First-principles data

Q: What does rSCAN give for alpha-tantalum hemicarbide (P$\bar{3}$m1, no. 164) (at 6 GPa)?
A: The near-Fermi-level density of states (DOS, window half-width ≈ 0.2 eV) is 0.225 states/eV per atom.

Task: estimate the DFT (LDA) result for hcp Zn (P63/mmc) (at 15 GPa).
Answer: near-Fermi-level density of states (DOS, window half-width ≈ 0.2 eV) 0.174 states/eV per atom and mean Fermi velocity ⟨v$_{F}$⟩ 14.03 10⁵ m/s

Q: What does DFT-PBEsol give for MoSiAs (P4/nmm)?
A: The near-Fermi-level density of states (DOS, window half-width ≈ 0.2 eV) is 0.571 states/eV per atom, the Voigt–Reuss–Hill shear modulus is 90.07 GPa, the VRH Young's modulus is 231.2 GPa, the elastic stiffness c11 is 250.8 GPa, the elastic stiffness c12 is 154.4 GPa and the elastic stiffness c13 is 120.7 GPa.

Task: estimate the RPBE result for shandite-type Ni$_{3}$Sn$_{2}$S$_{2}$.
Answer: near-Fermi-level density of states (DOS, window half-width ≈ 0.2 eV) 0.508 states/eV per atom

Q: What does RPBE give for anti-CdI2-type silver(I) oxide?
A: The near-Fermi-level density of states (DOS, window half-width ≈ 0.2 eV) is 0.633 states/eV per atom and the mean Fermi velocity ⟨v$_{F}$⟩ is 3.809 10⁵ m/s.

Q: What does DFT (LDA) give for NbTiMo2 (Cmmm)?
A: The near-Fermi-level density of states (DOS, window half-width ≈ 0.2 eV) is 1.034 states/eV per atom and the mean Fermi velocity ⟨v$_{F}$⟩ is 4.181 10⁵ m/s.

Task: estimate the DFT-PBE result for Zn$_{3}$In$_{2}$ (R$\bar{3}$m, no. 166).
Answer: near-Fermi-level density of states (DOS, window half-width ≈ 0.2 eV) 0.282 states/eV per atom

Q: What does AM05+SOC give for ThCr2Si2-type BaRh$_{2}$As$_{2}$ (I4/mmm, no. 139)?
A: The near-Fermi-level density of states (DOS, window half-width ≈ 0.2 eV) is 0.702 states/eV per atom.

Q: What does DFT-PBEsol give for niobium indium carbide (P6$_{3}$/mmc, no. 194) (in the Nb$_{2}$AlC lattice)?
A: The near-Fermi-level density of states (DOS, window half-width ≈ 0.2 eV) is 0.413 states/eV per atom.

Q: What does DFT-PBE give for HfTiC (R3m, no. 160)?
A: The near-Fermi-level density of states (DOS, window half-width ≈ 0.2 eV) is 0.584 states/eV per atom and the mean Fermi velocity ⟨v$_{F}$⟩ is 3.238 10⁵ m/s.

Task: estimate the MS2 result for AuAgIn (F$\bar{4}$3m, no. 216).
Answer: near-Fermi-level density of states (DOS, window half-width ≈ 0.2 eV) 0.396 states/eV per atom and mean Fermi velocity ⟨v$_{F}$⟩ 11.21 10⁵ m/s

Task: estimate the DFT-r2SCAN result for AgCuRu (P3m1).
Answer: near-Fermi-level density of states (DOS, window half-width ≈ 0.2 eV) 0.881 states/eV per atom, mean Fermi velocity ⟨v$_{F}$⟩ 4.116 10⁵ m/s, Voigt–Reuss–Hill shear modulus 55.94 GPa, VRH Young's modulus 152.0 GPa, elastic stiffness c11 295.4 GPa and elastic stiffness c12 179.2 GPa

Q: What does DFT (LDA) give for WRu2Al (Fm-3m)?
A: The near-Fermi-level density of states (DOS, window half-width ≈ 0.2 eV) is 0.948 states/eV per atom and the mean Fermi velocity ⟨v$_{F}$⟩ is 2.634 10⁵ m/s.

Task: estimate the DFT-r2SCAN result for B2 MgAu (Pm$\bar{3}$m, no. 221).
Answer: near-Fermi-level density of states (DOS, window half-width ≈ 0.2 eV) 0.258 states/eV per atom and mean Fermi velocity ⟨v$_{F}$⟩ 13.66 10⁵ m/s

Task: estimate the PBEsol+SOC result for Pb2Si (Fm-3m).
Answer: near-Fermi-level density of states (DOS, window half-width ≈ 0.2 eV) 0.441 states/eV per atom and mean Fermi velocity ⟨v$_{F}$⟩ 7.151 10⁵ m/s

Q: What does DFT (LDA) give for fluorite-type lanthanum dihydride (ε$_{biax}$ = -0.5% in the (001) plane)?
A: The near-Fermi-level density of states (DOS, window half-width ≈ 0.2 eV) is 0.321 states/eV per atom and the mean Fermi velocity ⟨v$_{F}$⟩ is 5.032 10⁵ m/s.

Q: What does DFT-PBEsol give for GaCu$_{2}$ (I4/mmm, no. 139) (in the ScCu$_{2}$ lattice)?
A: The near-Fermi-level density of states (DOS, window half-width ≈ 0.2 eV) is 0.315 states/eV per atom and the mean Fermi velocity ⟨v$_{F}$⟩ is 10.08 10⁵ m/s.

Q: What does DFT-PBE give for TiCoAg$_{2}$ (P4mm, no. 99) (in the TiCoCu$_{2}$ lattice)?
A: The near-Fermi-level density of states (DOS, window half-width ≈ 0.2 eV) is 0.499 states/eV per atom and the mean Fermi velocity ⟨v$_{F}$⟩ is 3.456 10⁵ m/s.

Q: What does DFT-PBEsol give for Mo$_{2}$CSi (P$\bar{6}$m2, no. 187)?
A: The near-Fermi-level density of states (DOS, window half-width ≈ 0.2 eV) is 0.387 states/eV per atom, the mean Fermi velocity ⟨v$_{F}$⟩ is 4.221 10⁵ m/s, the Voigt–Reuss–Hill shear modulus is 158.4 GPa, the VRH Young's modulus is 398.7 GPa, the elastic stiffness c11 is 420.3 GPa and the elastic stiffness c12 is 179.8 GPa.

Q: What does DFT-PBE give for AlCu$_{3}$ (P$\bar{6}$m2, no. 187) (in the NiCu$_{3}$ lattice)?
A: The near-Fermi-level density of states (DOS, window half-width ≈ 0.2 eV) is 0.262 states/eV per atom and the mean Fermi velocity ⟨v$_{F}$⟩ is 7.943 10⁵ m/s.

Q: What does DFT-PBE give for ordered Hf$_{0.75}$Ti$_{0.25}$N (Pm$\bar{3}$m, no. 221)?
A: The near-Fermi-level density of states (DOS, window half-width ≈ 0.2 eV) is 0.364 states/eV per atom.

Task: estimate the DFT-PBEsol result for MgAlSi (P4/nmm, no. 129) (in the NaAlSi lattice).
Answer: near-Fermi-level density of states (DOS, window half-width ≈ 0.2 eV) 0.413 states/eV per atom, orientationally averaged unscreened plasma frequency 6.512 eV, intraband plasma frequency ω$_{p}$ (E ∥ ab) 7.001 eV, (ρλ)_avg over directions 11.20 10⁻¹⁶ Ω m², ab-plane ρ × λ 9.899 10⁻¹⁶ Ω m² and ρ$_{0λ}$ along c 15.19 10⁻¹⁶ Ω m²

Q: What does optB88-vdW give for AlB2-type ScB2 (P6/mmm)?
A: The near-Fermi-level density of states (DOS, window half-width ≈ 0.2 eV) is 0.303 states/eV per atom and the mean Fermi velocity ⟨v$_{F}$⟩ is 5.863 10⁵ m/s.

Q: What does DFT-PBEsol give for B2 CuZn (biaxially strained by +2% in the (111) plane, cell otherwise fixed)?
A: The near-Fermi-level density of states (DOS, window half-width ≈ 0.2 eV) is 0.249 states/eV per atom, the mean Fermi velocity ⟨v$_{F}$⟩ is 12.83 10⁵ m/s, the orientationally averaged unscreened plasma frequency is 9.654 eV, the intraband plasma frequency ω$_{p}$ (E ∥ ab) is 9.644 eV, the intraband plasma frequency ω$_{p}$ (E ∥ c) is 9.674 eV and the (ρλ)_avg over directions is 7.141 10⁻¹⁶ Ω m².

Q: What does DFT-PBE give for Ru$_{2}$Ti$_{3}$ (I4/mmm, no. 139) (in the Ru$_{2}$Al$_{3}$ lattice)?
A: The near-Fermi-level density of states (DOS, window half-width ≈ 0.2 eV) is 0.487 states/eV per atom.

Task: estimate the PW91 result for beta-lithium aluminide (uniaxial [111] strain of -1.5%).
Answer: near-Fermi-level density of states (DOS, window half-width ≈ 0.2 eV) 0.169 states/eV per atom, mean Fermi velocity ⟨v$_{F}$⟩ 5.497 10⁵ m/s, orientationally averaged unscreened plasma frequency 2.858 eV, intraband plasma frequency ω$_{p}$ (E ∥ c) 2.462 eV, (ρλ)_avg over directions 35.80 10⁻¹⁶ Ω m² and ab-plane ρ × λ 31.68 10⁻¹⁶ Ω m²

Task: estimate the DFT-PBEsol result for B2 CoAl (Pm-3m) (+1.6% biaxial strain in the (001) plane).
Answer: near-Fermi-level density of states (DOS, window half-width ≈ 0.2 eV) 0.458 states/eV per atom, mean Fermi velocity ⟨v$_{F}$⟩ 3.078 10⁵ m/s, orientationally averaged unscreened plasma frequency 3.999 eV, intraband plasma frequency ω$_{p}$ (E ∥ ab) 4.068 eV, intraband plasma frequency ω$_{p}$ (E ∥ c) 3.856 eV and (ρλ)_avg over directions 16.53 10⁻¹⁶ Ω m²

Q: What does optB86b-vdW give for CuIr (P4/mmm, no. 123)?
A: The near-Fermi-level density of states (DOS, window half-width ≈ 0.2 eV) is 1.568 states/eV per atom, the Voigt–Reuss–Hill shear modulus is 74.14 GPa, the VRH Young's modulus is 201.6 GPa, the elastic stiffness c12 is 196.0 GPa, the elastic stiffness c13 is 206.6 GPa and the elastic stiffness c33 is 246.0 GPa.

Q: What does DFT-PBE give for HfTiGe (R3m)?
A: The near-Fermi-level density of states (DOS, window half-width ≈ 0.2 eV) is 0.496 states/eV per atom and the mean Fermi velocity ⟨v$_{F}$⟩ is 2.331 10⁵ m/s.

Task: estimate the DFT-PBEsol result for HfN (Fm-3m) (on the lattice of HfC).
Answer: near-Fermi-level density of states (DOS, window half-width ≈ 0.2 eV) 0.328 states/eV per atom, mean Fermi velocity ⟨v$_{F}$⟩ 10.34 10⁵ m/s, orientationally averaged unscreened plasma frequency 8.823 eV and (ρλ)_avg over directions 6.835 10⁻¹⁶ Ω m²
Experimentally, HfN (Fm-3m) has a plasma energy of 7.3 eV (film, 295 K, Drude-Lorentz fit to published optical spectra).

Task: estimate the DFT-PBE result for niobium metal (Im$\bar{3}$m, no. 229).
Answer: near-Fermi-level density of states (DOS, window half-width ≈ 0.2 eV) 1.544 states/eV per atom and mean Fermi velocity ⟨v$_{F}$⟩ 5.516 10⁵ m/s

Q: What does DFT (LDA) give for NiSi2 (Fm-3m)?
A: The near-Fermi-level density of states (DOS, window half-width ≈ 0.2 eV) is 0.289 states/eV per atom and the mean Fermi velocity ⟨v$_{F}$⟩ is 6.725 10⁵ m/s.